Computed values

We ran SevenNet-l3i5 (machine-learned potential) on PrFe₂GaBi (space group I4mm, #107) (remark: doubtful: it relaxed to a cell whose proportions differ from the given one's by over 8%) and found that its volume is 20.3 Å³/atom. When Ag₃Li₃Ga₂ (space group P6̄m2, #187) is calculated with DFT-PBE, the density of states within about 0.2 eV of the Fermi level is 0.359 states/eV per atom. We ran r2SCAN+rVV10 on a sheet of WMoSe4 and found that its electron affinity is 3.89 eV. As measured, unstrained HfN (Fm-3m) has a volume of 11.53 Å³/atom (diffraction). We ran PET-MAD-S 1.6 (machine-learned potential) on HfN (space group P63/mmc) (-0.8% uniaxial strain along [0001]) and found that its volume is 11.4 Å³/atom. We ran DFT-r2SCAN on Hf3Nb2N5 (space group R-3m) and found that its lattice constant a is 3.157 Å, its lattice constant c is 38.86 Å, its density is 11.75 g/cm³, its mean distance to the nearest neighbour is 2.229 Å, its shortest distance from N to its first shell of neighbours is 2.207 Å and its longest distance from N to its first shell of neighbours is 2.255 Å. Measurements on unstrained GaSb (phase not stated) find a band gap of 0.68 eV (300 K, thermal band gap). When gallium(III) antimonide (GaSb) (space group P6₃mc, #186) (with the lattice vectors of InSb) is calculated with WC, the theoretical band gap is 0.00 eV. We ran PET-MAD-S 1.6 (machine-learned potential) on layered LiCoO2 (space group R-3m) (-0.5% biaxial strain in the (11-20) plane) and found that its energy relative to the unstrained cell is 0.374 meV/atom and its mean in-plane stress, positive in tension is -1.583 GPa. As measured, NbBi2O6 (Pbca) has a volume of 13.63 Å³/atom (295 K, diffraction). When NbBi₂O₆ (space group Pbca, #61) is calculated with DFT-PBEsol, the volume is 13.5 Å³/atom. We ran DFT (LDA) on In₄Te₂SeS (space group Fmm2, #42) and found that its volume is 27.7 Å³/atom. We ran GFN1-xTB (tight binding) on WMo2VS8 (space group Pmm2) (+1.5% biaxial strain in the (001) plane) and found that its volume is 17.2 Å³/atom. We ran DFT-r2SCAN on CdZnO₂ (space group R3m, #160) and found that its theoretical smallest direct gap is 0.241 eV. We ran MACE-MPA-0 (machine-learned potential) on YTlSSe (space group R3m) and found that its volume is 28.3 Å³/atom. We ran DFT-PBEsol on a nanosheet of W₂S₃Se and found that its lattice constant a is 3.176 Å, its lattice constant b is 5.496 Å, its mean distance to the nearest neighbour is 2.418 Å and its height between the outermost atoms is 3.290 Å. When Pb₅SSe₄ (space group Immm, #71) (+3.6% strain along the [001] axis, no transverse cell relaxation) is calculated with mBJ, the hole mass (harmonic mean over directions) is 0.185 m_e. When As2Se3 (space group C2/m) is calculated with PBE+rVV10L, the hole mass (harmonic mean over directions) is 0.265 m_e. We ran DFT-PBEsol on NbCoAl₂ (space group P4/mmm, #123) (under +1.5% shear between [110] and [001]) and found that its density of states within about 0.2 eV of the Fermi level is 0.779 states/eV per atom, its mean Fermi velocity is 3.462 10⁵ m/s, its spin polarisation near the Fermi level is -18.61 %, its largest spin moment on one atom is 0.417 μB, its energy relative to the unstrained cell is 1.236 meV/atom and its shear stress is 1.872 GPa. When BaYAg₂O₅ (space group P4/mmm, #123) is calculated with DFT-PBE, the density of states within about 0.2 eV of the Fermi level is 0.378 states/eV per atom. When Cd₃Al₂SnO₈ (space group Cm, #8) is calculated with DFT-r2SCAN, the formation energy is -2.03 eV/atom. When GaAl5P3As3 (space group P3m1) (+2% biaxial strain in the (0001) plane) is calculated with DFT-PBEsol (remark: doubtful), the mean electronic relative permittivity is 9.549 and the long-wavelength refractive index (mean over directions) is 3.090. When Cr₃AsO₇ (space group R3m, #160) is calculated with DFT-r2SCAN, the magnetic moment is 0.82 μB/atom. We ran DFT-r2SCAN on TiCo2Hg (space group Fm-3m) (on the lattice of TiCo2Sn) (remark: doubtful) and found that its elastic Debye temperature is 334.5 K. When Cs2SnGeBr6 (space group P4/mmm) (+2.25% shear strain between [100] and [001]) is calculated with DFT-PBEsol, the energy relative to the unstrained cell is 0.356 meV/atom and the shear stress is 0.143 GPa. When ScInO3 (space group R-3c) is calculated with DFT-r2SCAN, the formation energy is -2.70 eV/atom. We ran DFT-PBE on ScAlN₂ (space group P3m1, #156) (at 10 GPa) and found that its theoretical band gap is 1.71 eV. When Ga₃P₂Sb (space group I4̄m2, #119) (with the lattice vectors of Ga₃As₂Sb) is calculated with DFT-PBEsol, the elastic constant C44 is 46.11 GPa, the Poisson's ratio (Hill average) is 0.175, the longitudinal speed of sound in a polycrystal is 4.713 km/s, the transverse speed of sound in a polycrystal is 2.959 km/s and the elastic Debye temperature is 333.4 K. In experiments on Li3PO4 (Pnma), the volume is 9.93 Å³/atom (diffraction). We ran DFT-PBE on trilithium phosphate (Li₃PO₄) (space group I4/mmm, #139) and found that its volume is 8.0 Å³/atom. Experiment gives unstrained CsPbBr2Cl (alloy, Pnma) a band gap of 2.59 eV. We ran DFT-PBE on CsPbBr₂Cl (space group P4/mmm, #123) (-2% (110) biaxial strain) and found that its theoretical smallest direct gap is 1.659 eV. We ran PET-OMat-S (machine-learned potential) on B₂Nb₂SO₇ (space group Cm, #8) (-1% (010) biaxial strain) and found that its volume is 10.3 Å³/atom. We ran PBE+D3(BJ) on InGaSSe (space group Cm) and found that its formation energy is -0.55 eV/atom. When WZrS2Te2 (space group P-6m2) (+1% biaxial strain in the (0001) plane) is calculated with rVV10, the lattice constant a is 3.632 Å, the lattice constant c is 13.03 Å, the density is 6.630 g/cm³, the mean distance to the nearest neighbour is 2.698 Å, the shortest distance from S to its first shell of neighbours is 2.621 Å and the longest distance from S to its first shell of neighbours is 2.621 Å. We ran PBE0 on scandium orthotantalate (ScTaO₄) (space group Cmmm, #65) and found that its theoretical band gap is 4.81 eV. We ran PET-OMat-S (machine-learned potential) on Ta2MoCN2 (space group P-6m2) (remark: without LO-TO splitting) and found that its highest zone-center phonon is 690 cm-1.